Simulation summary

r2SCAN gives monoclinic scandium monosilicate (Sc2SiO5) (space group P21/c) an aa component of the lattice thermal conductivity tensor at 300 K (BTE with r2SCAN force constants) of 4.71 W/mK, a b-axis κl at T = 300 K obtained by solving the BTE with the r²SCAN functional of 7.28 W/mK, a lattice thermal conductivity along the c axis at 300 K (BTE, r2SCAN) of 4.42 W/mK, a mean free path above which phonons carry half of the heat at 300 K (Boltzmann transport, r²SCAN) of 42.9 nm, a mean κ_lat at 300 K with no phonon–isotope scattering (r2SCAN phonon BTE) of 5.52 W/mK and a Γ_4ph/Γ_total of heat-carrying phonons at 300 K (r2SCAN, BTE) of 9.2 %. As measured, Sc2SiO5 (monoclinic C2/c) has a thermal conductivity of 7.5 W/(m K) (single crystal, 303 K, undoped).
r2SCAN+rVV10 predicts that the (10-12) facet of trigonal tin ditelluride (SnTe2) (space group P-3m1) has an E_vac − EF of 4.93 eV.
Boltzmann equation in r2SCAN+rVV10, with Ca's mass set to 24.3 predicts that monoclinic Ca3Se2S (space group Cc) (temperature: 300, mass of: Ca, mass: 24.3) has an average lattice thermal conductivity at 300 K (BTE, r2SCAN) with the atomic mass of one element changed of 3.02 W/mK, a lattice thermal conductivity along the most conductive direction at 300 K (BTE, r2SCAN, atomic mass of one element changed) of 3.21 W/mK, a r2SCAN BTE phonon thermal conductivity κph in the direction of poorest heat conduction at 300 K, with one element assigned a different mass of 2.74 W/mK, a lattice thermal conductivity anisotropy κ_max/κ_min at 300 K with one element's mass changed (BTE, r2SCAN) of 1.17, an isotopically pure average lattice thermal conductivity at 300 K (r2SCAN, BTE, one element's mass changed) of 3.06 W/mK and a mean fractional linewidth ⟨Γ/ω⟩ at T = 300 K from the phonon BTE (r2SCAN, one element assigned a different mass) of 1.61 %.
r2SCAN's bands fitted to HSE06's (with spin-orbit coupling) gives orthorhombic Mg3WN4 (space group Pmn21) a band-gap energy of the bands employed, from HSE06 with spin-orbit coupling (SOC) of 4.80 eV.
r2SCAN, from the Fermi surface gives monoclinic Ni3RhSi4 (space group P21/m) an average plasma frequency of 4.01 eV.
r2SCAN+U gives tetragonal Y2W2O7 (space group I41/a) a B0 of 200 GPa.
B3LYP predicts that zinc(II) oxide (ZnO) has a volume per atom of 12.3 Å³/atom. In experiments on it, the volume is 11.90 Å³/atom (293 K, diffraction).
r2SCAN+U predicts that monoclinic KV(HPO4)(PO4) (space group Pc) has a volume per atom of 12.9 Å³/atom.